According to PBEsol, CdHgS₂ (space group P4/mmm, tetragonal) has a bulk modulus K of 83 GPa.
At the r2SCAN level, PtRu₅W₂ (space group Amm2, orthorhombic) (remark: doubtful: the average over energy may be far from the value at the Fermi level itself, and can even change the other way) shows a density of electronic states g(E) within roughly 0.2 eV on either side of the Fermi level of 0.617 states/eV per atom.
At the PBEsol level, TaNbS8 (space group P422) shows a formation energy per atom of -0.69 eV per atom.
When unstrained C2H6N10O2 (P-1) is measured, the volume is 8.77 Å³/atom (298 K, diffraction). According to rVV10, C₂H₆N₁₀O₂ (space group P1̄, triclinic) (+2% biaxial strain in the (001) plane) has a volume of 9.1 Å3/atom.